DFT results

DFT (r2SCAN) gives the (010) face of ZnMg2Te3 (#9) (6.7 Å thin film) an ionisation energy of 5.9 eV.

hybrid DFT (HSE06) predicts that the (010) face of BiAlCa2O6 (#14) (11.1 Å thin film) has a mean nearest-neighbour (NN) spacing of 1.988 Å, a slab thickness between the outermost nuclei of 10.53 Å and a shortest interatomic contact of 1.753 Å.

DFT (r2SCAN) gives BiZn3I3 (#6) a mean bond length at the Zn site for 2-fold coordination of 2.626 Å.

r2SCAN+D3(BJ)-ATM gives the (110) surface of VMo (Fd-3m) (12.9 Å film) a workfunction of 4.7 eV.

hybrid DFT (HSE06) gives TiGeO4 (C2/m) a lattice constant a of 10.04 Å, a cell parameter along the b axis of 3.752 Å, a unit-cell parameter c of 7.435 Å, a crystallographic density D_x of 4.718 g/cm3, a mean nearest-neighbour (NN) spacing of 1.890 Å and a lattice angle β of the conventional cell of 111.9 deg.

DFT-PBEsol predicts that the point defect Mn_Cu (next to 10 Cu and 2 In) in InCu7 (#225) (1 of 28 replaced) has a density of states within about 0.4 eV of the Fermi energy of 0.316 states/eV per atom, a spin polarisation near the Fermi level of -10.23 %, a total magnetization of the cell of 3.672 μB and a maximum spin magnetic moment on a single atom of 3.467 μB.

DFT-PBEsol gives the point defect Re_Ge in thortveitite-type scandium pyrogermanate (1 of 6 replaced) a total magnetization of the cell of 1 μB.

hybrid DFT (HSE06) gives the (110) face of Ga5CuTi4 (#83) (8.8 Å thin film) a calculated band gap of 0.0 eV.

DFT-PBEsol predicts that ZrTi2WN2 (Amm2) has an average volume per atom of 13 Å^3/atom.

hybrid DFT (HSE06) predicts that WInO4 (P21/c) has a density of states within about 0.4 eV of the Fermi energy of 0.317 states/eV per atom.

HSEsol gives the (111) face of ReRb2Cl6 (#225) (17.2 Å thin film) (remark: not the ground state) a maximum spin magnetic moment on a single atom of 2.102 μB.

DFT-PBEsol gives YLa2B6 (#166) an E_f of -0.3 eV/atom.

DFT (r2SCAN) predicts that Ta3Zr5C4 (#8) has an average volume per atom of 16 Å^3/atom.

DFT (r2SCAN) gives B2 CoTi a calculated band gap of 0.0 eV. In experiments on CoTi (Pm-3m), the band gap is 0 eV (a metal, no gap).

PET-OMat-S (machine-learned potential) predicts that Ag2LaCa2Ge2 (#166) has a shear modulus (VRH average) of 30.07 GPa, a Young's modulus E in the Hill approximation of 72.92 GPa, an elastic constant C11 of 113.2 GPa, an elastic constant C12 of 38.02 GPa, an elastic constant C13 of 25.09 GPa and an elastic constant C33 of 38.25 GPa.

r2SCAN+D3(BJ)-ATM gives the (110) face of Sn5GaMg4 (#123) (9.4 Å thin film) (remark: doubtful) a density of states within about 0.2 eV of the Fermi energy of 0.315 states/eV per atom.

GFN1-xTB (tight binding) predicts that the point defect S_i^× in NbZr3S8 (#166) (24 atoms/cell) has a density of states within about 0.4 eV of the Fermi energy of 0.705 states/eV per atom.

vdW-DF predicts that Sc3Ru2Ir (P-3m1) (remark: doubtful: it includes the strain energy of another functional's geometry) has an E_f of -0.8 eV/atom.

DFT-PBEsol gives the (010) face of Tl2Li3Br5 (#12) (6.3 Å thin film) a surface formation energy of 0.2 J/m2.

hybrid DFT (HSE06) predicts that the (100) face of PtTe5 (#65) (8.2 Å thin film) has a calculated band gap of 0.0 eV.

DFT-PBEsol gives the (100) face of zircon-type praseodymium chromate(V) (3.6 Å thin film) a density of states within about 0.2 eV of the Fermi energy of 1.346 states/eV per atom, a spin polarisation near the Fermi level of 100 % and a maximum spin magnetic moment on a single atom of 1.857 μB.

HISS predicts that the (101) face of Pd5Pt4Ge4 (#87) (3.7 Å thin film) (remark: doubtful: it includes the strain energy of another functional's geometry) has a surface formation energy of 1.5 J/m2.

DFT (r2SCAN) gives the point defect Al_i^× in Al6PtBa (#123) (32 atoms/cell) a density of states within about 0.4 eV of the Fermi energy of 0.294 states/eV per atom.

optB88-vdW gives the (110) surface of Ca2PtPd (Fm-3m) (9.7 Å film) a surface formation energy of 1.0 J/m2.

rev-vdW-DF2 gives the point defect Au_Cu in Al6CuNi3 (#156) (1 of 4 replaced) a density of states within about 0.4 eV of the Fermi energy of 0.230 states/eV per atom.

BLYP gives iron monoaluminide (FeAl) (#221) a density of states within about 0.4 eV of the Fermi energy of 1.394 states/eV per atom and a maximum spin magnetic moment on a single atom of 0.000 μB. In experiments on it, the ordered moment is 0 μB (for Fe).

TM gives Hg substituting for In in Sc2InN3 (P2/m) (1 in 4) a total magnetization of the cell of 0.998 μB and a maximum spin magnetic moment on a single atom of 0.140 μB.

HISS gives Ge2ZrF8 (C2/m) (remark: doubtful) a harmonic mean of the directional hole effective masses of 1.672 m0.

HSEsol predicts that the (001) surface of BiF2Cl (Cmcm) (14.3 Å film) has an electron affinity of 4.5 eV.

DFT (r2SCAN) gives the point defect Br_Se (next to 1 Cu and 2 Sc) in CuScBaSe3 (#11) (1 of 12 replaced) (remark: doubtful) a total magnetization of the cell of 0.333 μB and a maximum spin magnetic moment on a single atom of 0.084 μB.

PBEsol+DMFT predicts that Sb substituting for Sn in Ag2MnSnS4 (I-4) (1 in 4) has a long-time d-shell moment in the paramagnet (maximum over sites) of 4.746 μB and a largest instantaneous d-electron local moment of 4.774 μB.

hybrid DFT (HSE06) gives the (110) face of V2Ti2HfN5 (#139) (8.5 Å thin film) a density of states within about 0.2 eV of the Fermi energy of 0.362 states/eV per atom.